How well do first-principles methods describe Na8CeSi6O18 (R-3m)?

### Volume
| source | value | notes |
|---|---|---|
| lab | 12.61 Å³/atom | 296 K, diffraction |
| r²SCAN | 12.77 Å³/atom | calculated |